Calculated properties

formula	symmetry	system	observed	functional	remark	result
Zn2Si2SbAs3	C2	(30-1) surface	-	r2SCAN+rVV10	-	γ_surf 0.87 J m⁻²
Se5Tb4	I4/m, tetragonal	-	-	r2SCAN+rVV10	4f moments left out	total magnetic moment per atom 0.00 μB per atom
BeHg3Se4	I-42m, tetragonal	-	-	hybrid DFT (HSE06)	-	volume 25.7 Å^3/atom
CuO6Y3	P-1, triclinic	-	-	r2SCAN+U with the gap of HSE06, with independent particles	-	k (film, λ = 193 nm) 0.20; optical constant n of the film at a wavelength of 193 nm 1.71
zincblende InSb	F-43m, cubic	-	formation enthalpy -30.5 kJ/mol (cubic, 298 K)	hybrid DFT (HSE06)	-	E_f -0.23 eV atom⁻¹
Ag5Cr2F12	C2/m, monoclinic	-	-	DFT (r2SCAN)	-	highest magnetic moment on any atom 2.36 Bohr magnetons; magnetization 0.00 T; energy of the lowest non-ferromagnetic order relative to the ferromagnetic state -5 meV per magnetic atom
AgHgLu2	Fm-3m, cubic	-	-	DFT-PBEsol	-	calculated band gap 0.00 eV
Ag2GeMgS4	P-42m, tetragonal	-	-	DFT (r2SCAN)	-	total magnetic moment per atom 0.00 μB per atom
BaMn2O9P2	C2, monoclinic	-	-	r2SCAN+U	without scattering by spins	lattice thermal conductivity along the a axis at 300 K from the Boltzmann transport equation with r2SCAN+U 4.13 W m-1 K-1; κ_lat,b (300 K, BTE, r²SCAN+U) 2.71 W m-1 K-1; c-axis lattice thermal conductivity at 300 K from the Boltzmann transport equation with r2SCAN+U 1.25 W m-1 K-1; largest principal value of the r2SCAN+U BTE lattice thermal conductivity tensor at 300 K 4.17 W m-1 K-1; r2SCAN+U BTE mean phonon thermal conductivity at 300 K neglecting phonon-isotope scattering 2.68 W m-1 K-1
Ni3Si2Y(110)	Imma, orthorhombic	non-spin-polarized	-	DFT (r2SCAN)	-	E_vac − E_F 4.24 eV
Nb3S2	I4/mmm, tetragonal	-	-	r2SCAN+rVV10, quasi-harmonic to first order	-	r2SCAN Grüneisen parameter γ at 300 K 0.27
Pr3Sb2Te	Immm, orthorhombic	-	-	Meep, on r2SCAN+rVV10	-	extinction ratio of the wire grid at 248 nm 33.5 dB; transmission of the wire grid at 248 nm 44 %
ScHf	Pmma	-	-	DFT (r2SCAN)	-	E_f 0.05 eV atom⁻¹
AlCu3In2Se6	C2, monoclinic	-	-	DFT (r2SCAN)	-	lattice thermal conductivity along the a axis at 300 K from the Boltzmann transport equation with r2SCAN 4.32 W m-1 K-1; r2SCAN lattice thermal conductivity κ_L in the b direction at 300 K from the phonon Boltzmann equation 4.62 W m-1 K-1; c-axis κ_lat at 300 K from first-principles Boltzmann transport (r²SCAN) 4.57 W m-1 K-1; mean free path above which phonons carry half of the heat at 300 K (Boltzmann transport, r²SCAN) 210.7 nm; average LTC at 300 K excluding isotope scattering, from r2SCAN Boltzmann transport calculations 4.52 W m-1 K-1; four-phonon contribution to the total scattering rate of heat-carrying phonons at 300 K (BTE, r2SCAN) 15.3 %
Ag7Al3	Amm2, orthorhombic	-	-	DFT (r2SCAN)	-	E_f -0.04 eV atom⁻¹
AsGe2Te3	Immm, orthorhombic	-	-	r2SCAN+rVV10	-	total magnetic moment per atom 0.00 μB per atom
Fe8TaZr3(01-15)	R3m, rhombohedral	-	-	DFT (r2SCAN)	-	γ_surf 2.59 J m⁻²
gamma-Ni(100)	-	-	work function 5.22 eV ((100) face, photoelectric)	DFT (r2SCAN)	-	E_vac − E_F 4.97 eV
Ca2Tb3Te6	C2/m, monoclinic	-	-	DFT (r2SCAN)	-	ρ(300 K) 38.2 micro-ohm cm
Ga5GdIr	P4/mmm, tetragonal	-	-	DFT (r2SCAN)	-	crystal density 9.06 g/cm3; ΔE vs. competing phases 13 meV/atom; E_coh 4.21 eV atom⁻¹; electronic DOS g(E_F) 0.26 per eV per atom
FeNi6	R-3	-	-	DFT (r2SCAN)	-	elastic shear modulus 101 GPa; elastic modulus (E) 261 GPa
NTi2Zn(150)	Cmcm, orthorhombic	-	-	DFT (r2SCAN)	-	E_vac − E_F 3.72 eV
LiPbInO4	Imma	(110) surface	-	DFT (r2SCAN)	-	ionization energy 6.46 eV
B5H2K3O10	C2, monoclinic	-	-	r2SCANh, of the electrons alone, at long wavelengths	-	double refraction 0.033; index of refraction (n) 1.515